First-principles data

1. NbIO4F2 [P1]: r²SCAN+D3(BJ) Θ_D (elastic) 308.4 K
2. SiF4 [I-43m], under an applied pressure of 4 GPa: LDA (remark: without LO-TO splitting) highest phonon wavenumber at q = 0 (without LO–TO splitting) 976 cm^-1
3. ordered Sr0.75Ca1.25As [C2]: SCAN+rVV10 formation energy referenced to the I4/mmm phases of Sr2As and Ca2As 44.45 meV/atom
4. Cu7Si [Fm-3m], -1% strain applied along the [110] axis: GFN1-xTB (tight binding) wavenumber of the lowest-lying optical phonon at the Brillouin zone centre (negative if imaginary) 38.33 cm^-1
5. AlNaSbH [P63mc]: LDA atomic volume 21 Å3/atom
6. Sn3S2Se4 [P3m1]: HSEsol+SOC calculated band-gap energy 1.0 eV
7. tellurobismuthite (Bi2Te3), +3% strain applied along the [11-20] axis: r²SCAN+D3(BJ) wavenumber of the lowest-lying optical phonon at the Brillouin zone centre (negative if imaginary) 37.87 cm^-1
8. CdSb2PbO6 [R3]: PBEsol average electron effective mass 2.88 mₑ
9. ordered Cd0.6Zn0.4S0.8Te0.2 [R3m]: HSE06 (remark: doubtful: it includes the strain energy of another functional's geometry) formation enthalpy -0.7 eV/atom
10. A15 PtCr3: r2SCAN wavenumber of the lowest-lying optical phonon at the Brillouin zone centre (negative if imaginary) 81.58 cm^-1
11. WKCsO2F4 [Cm], +3% biaxial strain parallel to (001): r2SCAN cell parameter a 11.24 Å, b 6.144 Å, volumetric mass density 4.533 g/cm3, nearest-neighbor distance averaged over all atoms 2.106 Å, maximum first-shell O–neighbour separation r_max 1.801 Å
12. GaZn2Ir6Hf3 [Immm]: HSE06 calculated band-gap energy 0.0 eV
13. Y4HfZrN6 [C2/m], -3.6% biaxial strain in the (001) plane, other dimensions held: r2SCAN nearest-neighbor distance averaged over all atoms 2.278 Å, shortest bond length from N to its first coordination sphere 2.231 Å, maximum first-shell N–neighbour separation r_max 2.410 Å
14. PtPdSr2Ge6 [Amm2]: r2SCAN formation enthalpy -0.6 eV/atom
15. α-PbO2-type GeO2 [Pbcn]: PET-MAD-S 1.6 (machine-learned potential) atomic volume 9 Å3/atom [experiment: GeO2 (P42/mnm): volume = 9.21 Å³/atom (diffraction)]
16. Pd [Fm-3m], -0.75% biaxial strain parallel to (111): PBEsol+DMFT max. long-lived d moment (PM state) 0.140 Bohr magnetons, max. instantaneous d moment 0.741 Bohr magnetons, m*/m_band 1.301